ReCu4In (space group F-43m) | PBEsol | average volume per atom 13.1 Å³ per atom
tetragonal CuPtW (space group P4/nmm, tetragonal) | HISS | average volume per atom 14.1 Å³ per atom
orthorhombic Al<sub>6</sub>Co<sub>2</sub>IrTi<sub>3</sub> (space group Cmmm, orthorhombic) | MS0 | average volume per atom 14.1 Å³ per atom
monoclinic Cs<sub>2</sub>Ge<sub>2</sub>S<sub>2</sub>Se<sub>2</sub>Sr (space group C2/m, monoclinic) | PBEsol | average volume per atom 29.8 Å³ per atom
AlAgSeS (space group P3m1) | PBEsol | average volume per atom 19.3 Å³ per atom
tetragonal CaFH<sub>2</sub>Rb (space group P4/mmm, tetragonal), under uniaxial strain of +1.6% in the [100] direction | N12 | average volume per atom 17.9 Å³ per atom
monoclinic CoNi<sub>4</sub>Pd (space group P2/m, monoclinic) | PBEsol (remark: doubtful: it relaxed to a cell whose proportions differ from the given one's by over 8%) | average volume per atom 11.2 Å³ per atom
Pt4Hg (space group R-3m) | PET-OMAD-S (machine-learned potential) | average volume per atom 15.8 Å³ per atom
orthorhombic Cu<sub>2</sub>InSb (space group Pmmm, orthorhombic) | OFR2 | average volume per atom 19.1 Å³ per atom
orthorhombic AgCoInPd (space group Pmmm, orthorhombic) | vdW-DF-C09 (remark: doubtful: it relaxed to a cell whose proportions differ from the given one's by over 8%) | average volume per atom 15.4 Å³ per atom
α-HgS, under uniaxial strain of +1.5% in the [0001] direction | rev-vdW-DF2 | average volume per atom 24.4 Å³ per atom [experiment: unstrained HgS (P3221): volume = 23.55 Å³/atom (diffraction)]
cubic AgPdRhZn (space group F-43m, cubic) | OFR2 | average volume per atom 14.5 Å³ per atom
monoclinic H<sub>2</sub>SSi (space group Cm, monoclinic) | r²SCAN+rVV10 | average volume per atom 17.7 Å³ per atom
cubic Ag<sub>3</sub>Te (space group Pm-3m, cubic) | PBEsol | average volume per atom 19.1 Å³ per atom
tetragonal B<sub>2</sub>V<sub>3</sub> (space group P4/mbm, tetragonal) | LDA | average volume per atom 9.4 Å³ per atom [experiment: volume = 10.02 Å³/atom (diffraction)]
CaPbSeO6 (space group P312) | PBEsol | average volume per atom 13.2 Å³ per atom